Computed values

MACE-MPA-0 (machine-learned potential) gives tetrataenite (NiFe) an average volume per atom of 11.4 Å^3/atom. In experiments on NiFe (P4/mmm), the volume is 11.49 Å³/atom (diffraction).
MACE-MPA-0 (machine-learned potential) gives AlCu2Ni in R-3m an average volume per atom of 12.5 Å^3/atom.